Simulation summary

Crystal & Symmetry & Case & Method & Remark & Ionization potential [eV] & lab value \\
\hline
3R-tungsten disulfide & - & 2D slab, layer count 1 & rev-vdW-DF2 & - & 5.85 & WS2 (R3m): ionisation energy 5.74 eV (film, 1 layer) \\
Si3GeSn2 & Cm & (010) surface, 4.1 Å film, hydrogen-capped & DFT (PBE) & - & 4.98 & - \\
P & - & sheet & hybrid DFT (HSE06) & - & 6.72 & - \\
wurtzite ZnO & P63mc & (10-10) surface, 5.7 Å film & DFT-LDA & - & 6.29 & ionisation energy 7.82 eV ((10-10) face) \\
K4ZnP2 & R-3m & (11-20) surface, 14.2 Å film & DFT (r2SCAN) & - & 2.81 & - \\
(101̄0)-oriented hexagonal indium nitride surface & - & film 12.3 angstroms in thickness & PBE+D3 & - & 5.12 & - \\
3R-molybdenum diselenide & - & 2D slab, layer count 1 & revTPSS & - & 5.38 & - \\
wurtzite AlAs & P63mc & (10-10) surface, 13.8 Å film & PBE+D3(BJ) & - & 5.23 & AlAs (F-43m): ionisation energy 6 eV \\
(110)-oriented rock salt aluminum nitride surface & - & film 5.7 angstroms in thickness & PBE+D3(BJ) & - & 4.55 & AlN (P63mc): ionisation energy 9.5 eV (air-exposed epitaxial film, unchanged after sputter and anneal, synchrotron ARUPS) \\
(112̄0)-oriented Al₂NP surface & R3m & film 5.2 angstroms in thickness & PBE+D3 & - & 5.22 & - \\
ZnGeN2 & P21/c & (010) surface, 12.7 Å film & DFT-LDA & - & 6.18 & - \\
ordered SnSe₁.₂₅S₀.₇₅ & Cm & 2D slab, layer count 1 & PBE+D3(BJ) & doubtful & 6.13 & - \\
(100)-oriented BeCdSn₂P₄ surface & I4̄ & film 8.5 angstroms in thickness & HSE06@PBE & - & 5.14 & - \\
α-TiNBr & Pmmn & sheet, 2 layers & DFT (PBEsol) & - & 6.37 & - \\
ferroelectric LiTaO3 & R3c & (11-20) surface, 10.3 Å film & DFT (PBEsol) & - & 6.80 & - \\
(100)-oriented ordered Ge₀.₅Si₀.₅O₂ surface & P2₁ & film 8.8 angstroms in thickness & DFT (PBE) & - & 7.13 & - \\
Si2GeSn & R3m & (11-20) surface, 4.1 Å film, hydrogen-capped & DFT (r2SCAN) & - & 5.14 & - \\
alpha-cristobalite SiO2 & P41212 & (001) surface, 8.6 Å film & DFT-LDA & - & 8.14 & SiO2 (amorphous): ionisation energy 9.4 eV \\
(101̄0)-oriented 2H-aluminum phosphide surface & - & film 13.4 angstroms in thickness & DFT-LDA & - & 5.79 & - \\
(112̄0)-oriented La₃LuO₆ surface & P3m1 & film 7.7 angstroms in thickness & DFT (PBE) & - & 4.10 & - \\
(112̄0)-oriented ordered Cd₀.₂₅Zn₀.₇₅O surface & P3m1 & film 8.2 angstroms in thickness & PBE+D3(BJ) & - & 5.87 & - \\
α-cristobalite GeO2 & P41212 & (100) surface, 9.9 Å film & DFT (PBEsol) & - & 8.32 & - \\
YTaO4 & I-4m2 & (100) surface, 8.0 Å film & DFT (PBE) & - & 6.55 & - \\
MnBi₂Te₄ & R3̄m & 2D slab, layer count 1 & DFT-LDA & - & 4.79 & - \\
bismuth sulfide (Bi₂S₃) & R3̄m & 2D slab, 2 monolayers & HSE06@PBE & - & 6.54 & - \\
(0001)-oriented beta-silicon nitride surface & - & film 4.4 angstroms in thickness & DFT (PBE) & - & 5.84 & - \\
GeBi₂Te₄ & R3̄m & 2D slab, layer count 1 & rev-vdW-DF2 & - & 5.37 & - \\
(101̄0)-oriented Zn₃SSe₂ surface & P6₃mc & film 10.3 angstroms in thickness & HSEsol & - & 6.39 & - \\
lanthanum copper oxytelluride (LaCuOTe) & P4/nmm & (100) face, film 8.3 angstroms in thickness & MS2 & - & 3.11 & - \\
Al2GeSiO7 & Cm & (010) surface, 7.8 Å film & DFT (PBEsol) & - & 7.41 & - \\
(110)-oriented chalcopyrite copper indium sulfide surface & I4̄2d & film 7.9 angstroms in thickness & WC & - & 5.23 & CuInS2 (I-42d): ionisation energy 5.05 eV \\
ferroelectric LiNbO3 & R3c & (11-20) surface, 7.7 Å film & HSE06@PBE & - & 8.34 & - \\